Simulation summary

* OsGe (P213): Boltzmann equation in r²SCAN share of the lattice thermal conductivity that is tunnelling between modes at 300 K by the Boltzmann equation in r2SCAN 0.95 %, ratio of the best direction's lattice thermal conductivity to the worst's at 300 K by the Boltzmann equation in r2SCAN 1.00, lattice thermal conductivity in its worst direction at 300 K by the Boltzmann equation in r2SCAN 9.04 W/(m K), mean width of the phonons, as a share of their frequency, at 300 K by the Boltzmann equation in r2SCAN 0.70 %, mean lattice thermal conductivity at 300 K by the Boltzmann equation in r2SCAN 9.04 W/(m K), mean lattice thermal conductivity in r2SCAN at 300 K in grains of 50 nm 4.8 W/(m K)
* Zr3O (R32): DFT-r2SCAN Drude lifetime of the electrons at 300 K in r2SCAN, with any correction for spin-orbit coupling 17.3 fs, phonon-limited resistivity at 77 K by Ziman's formula 14.97 μΩ cm, plasma energy in r2SCAN, with any correction for spin-orbit coupling 1.67 eV, rise of the phonon-limited resistivity with temperature at 300 K in r2SCAN, with any correction for spin-orbit coupling 0.371 % per K, ratio of the highest to the lowest resistivity by direction in r2SCAN, with any correction for spin-orbit coupling 2.29, phonon-limited resistivity at 300 K along the best direction in r2SCAN, with any correction for spin-orbit coupling 63.51 μΩ cm
* AgHg2AlTe4 (I-42m), temperature: 300, grain: 20, mass of: Hg, mass: 88.8: Boltzmann equation in r²SCAN, with Hg's mass set to 88.8 mean lattice thermal conductivity in grains of 20 nm at 300 K by the Boltzmann equation in r2SCAN, with one element's mass changed 0.45 W/(m K)
* Al5Ru6Np (Cmmm): DFT-r2SCAN density 9.57 g/cm³, energy above competing phases -15 meV/atom, cohesive energy 5.67 eV/atom, states at Fermi level 0.48 per eV per atom
* Ca2CN2F2 (P-3m1): rev-vdW-DF2 magnetic moment 0.00 μB/atom
* Zr6C2N (C2/m): DFT-r2SCAN shear modulus 41 GPa, Young's modulus 112 GPa
* Hf2CBi (P63/mmc): the bands' velocities (r²SCAN, with PBEsol's spin-orbit correction) plasma energy in r2SCAN, with any correction for spin-orbit coupling 5.30 eV
* SrErZn4 (P6/mmm): DFT-r2SCAN coherence length without defects in r2SCAN 3102 nm, London penetration depth without defects in r2SCAN 58 nm, product of λ and the phonons' mean square energy 65.4 meV², logarithmic mean energy of the phonons that couple in r2SCAN 10.6 meV
* Ta3Th2Si4 (P21/c): phonons alone in r²SCAN, at 300 K mean free path of electrons at 300 K in r2SCAN 5.6 nm
* MnLaSrSbO6 (111) (Pc): DFT-r2SCAN surface energy 0.93 J/m2
* Al(NO3)3·6H2O (111) (C2/c): DFT-r2SCAN surface energy 0.22 J/m2
* D022 Ni3V (I4/mmm): phonons alone in PBEsol, at 300 K mean free path of electrons at 300 K 9.3 nm
* BeNi7 (Fm-3m): DFT-r2SCAN density 8.56 g/cm³, energy above competing phases 44 meV/atom, cohesive energy 4.62 eV/atom, states at Fermi level 0.97 per eV per atom
* WTh3N6 (Cmc21): DFT-r2SCAN density 9.89 g/cm³, energy above competing phases -153 meV/atom, cohesive energy 7.11 eV/atom
* Sc4Ge3O12 (P-1), temperature: 300, grain: 20: Boltzmann equation in PET-MAD, on a structure that the potential relaxed and DFT didn't share of the lattice thermal conductivity that is tunnelling between modes at 300 K by the Boltzmann equation in a learned potential 16.43 %, share of the heat-carrying phonons' scattering that is by four-phonon collisions at 300 K by the Boltzmann equation in a learned potential 3.7 %, free path beyond which half of the heat is carried at 300 K by the Boltzmann equation in a learned potential 22.8 nm, lattice thermal conductivity along a at 300 K by the Boltzmann equation in a learned potential 5.28 W/(m K), lattice thermal conductivity along b at 300 K by the Boltzmann equation in a learned potential 6.02 W/(m K), lattice thermal conductivity along c at 300 K by the Boltzmann equation in a learned potential 4.78 W/(m K)
* rock-salt BaO: PBEsol, harmonic lowest optical phonon at Γ (negative if imaginary) by PBEsol 77 cm⁻¹, highest phonon at Γ without the LO shift by PBEsol 77 cm⁻¹, lowest phonon among the waves that double the cell (negative if imaginary) by PBEsol 59 cm⁻¹, most imaginary phonon (negative, or 0 if there is none) by PBEsol 0 cm⁻¹, top of the phonon spectrum by PBEsol 394 cm⁻¹, mean phonon frequency by PBEsol 153 cm⁻¹ [expt.: highest zone-centre phonon 146 cm⁻¹ (infrared TO mode)]